DFT results

Task: estimate the r²SCAN result for Al3Cu3Ag2Ni2 (Cm) (3 GPa).
Answer: longest Cu bond length in the first coordination shell 2.923 Å and volume change -2.197 %

Task: estimate the r²SCAN+D3(BJ) result for Ti3SeTe5 (P3m1) (+4.5% [1-100]/[11-20] shear strain).
Answer: average nearest-neighbour interatomic distance 2.695 Å, d_min(Se–first shell) 2.534 Å and longest Se bond length in the first coordination shell 2.568 Å

Task: estimate the GGA-PBEsol result for HfFe4Pd (F-43m).
Answer: lowest Γ-point phonon frequency excluding acoustic modes (imaginary reported as negative) 142.2 1/cm

Q: What does PET-OMat-S (machine-learned potential) give for Al3Pt2Nb (P4/mmm)?
A: The heat of formation is -0.73 eV per atom.

Q: What does r²SCAN give for Al2Zr5Ge3 (R-3m)?
A: The heat of formation is -0.52 eV per atom.

Task: estimate the HSE result for Ca2SiTe4 (Imma) (Imma-ordered, unlike-pair fraction 46%) (remark: doubtful: it includes the strain energy of another functional's geometry).
Answer: heat of formation -0.70 eV per atom

Q: What does r²SCAN give for RbKH2S2O6 (P1) (-3% uniaxial strain along [001]) (remark: doubtful)?
A: The hole effective mass m_h* harmonically averaged over directions is 4.468 m_0.

Q: What does HSE give for PbSrSi (Pnma)?
A: The calculated energy gap is 0.00 eV.

Task: estimate the GGA-PBEsol result for MnCuO2 (P-1).
Answer: density 5.596 g/cc, average nearest-neighbour interatomic distance 1.844 Å, lattice constant a 2.845 Å, lattice parameter b 3.083 Å, c 5.872 Å and average nearest-neighbor distance at the 2-coordinate Cu site 1.824 Å
Experiment gives it a = 5.575, b = 2.88, c = 5.893 Å (triclinic distorted delafossite, C-1 setting, 2 K, neutron powder diffraction, on the paper's own axes). Experiment gives MnCuO2 (crednerite, C2/m) a density of 5380 kg/m³, or 5.38 g/cm³.

Task: estimate the r²SCAN result for ZrSnO3 (Amm2) ((010) biaxial strain, ε = -0.5%).
Answer: mean atomic volume 14.5 Å^3/atom

Task: estimate the HISS result for LiCuAg3Zn4 (Imm2).
Answer: mean atomic volume 15.2 Å^3/atom

Task: estimate the HSEsol result for BaCa6 (R-3).
Answer: calculated energy gap 0.00 eV

Task: estimate the HSE result for AuAgK2S2 (Ama2).
Answer: calculated energy gap 0.70 eV

Q: What does r²SCAN give for TlZr5 (Amm2)?
A: The density of electronic states g(E) within roughly 0.2 eV on either side of the Fermi level is 1.103 states/eV per atom and the structural energy difference relative to the Cmmm form is 60.05 meV/atom.

Task: estimate the r²SCAN+rVV10 result for CdCl2-type CoCl2 (R-3m).
Answer: elastic modulus C44 6.70 GPa, largest atomic spin magnetic moment 2.624 Bohr magnetons and Poisson's ratio (Voigt–Reuss–Hill average) 0.294
Experimentally, CoCl2 (R-3m) has an ordered moment of 3 μB (rhombohedral, for Co, neutron diffraction).

Q: What does r²SCAN give for Rb2CaF2I2 (I4/mmm)?
A: The elastic modulus C13 is 6.35 GPa, the elastic modulus C33 is 26.25 GPa, the elastic modulus C44 is 9.10 GPa, the Poisson's ratio (Voigt–Reuss–Hill average) is 0.228, the longitudinal sound velocity v_l (polycrystalline) is 3.104 km s⁻¹ and the polycrystalline transverse sound velocity is 1.841 km s⁻¹.

Q: What does r²SCAN give for AlTa5 (C2/m) (6 GPa)?
A: The mean atomic volume is 17.2 Å^3/atom.

Q: What does GGA-PBEsol give for LaTlS2 (R-3m)?
A: The lowest Γ-point phonon frequency excluding acoustic modes (imaginary reported as negative) is 44.58 1/cm.

Q: What does r²SCAN give for TaP (Fm-3m)?
A: The density is 10.96 g/cc, the average nearest-neighbour interatomic distance is 2.523 Å, the lattice constant a is 5.046 Å and the minimum distance from Ta to any other atom is 2.523 Å.
Measurements on TaP (I41md) find a density of 11.143 g/cm³ (X-ray).

Q: What does TM give for In4B2N3As3 (P3m1) (remark: doubtful: it includes the strain energy of another functional's geometry)?
A: The heat of formation is 0.36 eV per atom.

Q: What does mBJ give for LiBa2CuAs2 (P-6m2) (on the lattice of LiBa2CuP2)?
A: The calculated energy gap is 0.69 eV.

Task: estimate the GGA-PBEsol result for GaAlCo2Ta8 (P422) ((001) biaxial strain, ε = -3%).
Answer: density of electronic states g(E) within roughly 0.4 eV on either side of the Fermi level 0.767 states/eV per atom, E_strained − E_unstrained 39.89 meV/atom and average of the two in-plane principal stresses (tension taken as positive) -13.69 GPa

Task: estimate the LDA result for SnSbSe2 (P2_1/m) (remark: doubtful: it includes the strain energy of another functional's geometry).
Answer: heat of formation -0.22 eV per atom

Q: What does LAK give for ReCoS4 (Cmmm)?
A: The density of electronic states g(E) within roughly 0.2 eV on either side of the Fermi level is 0.716 states/eV per atom.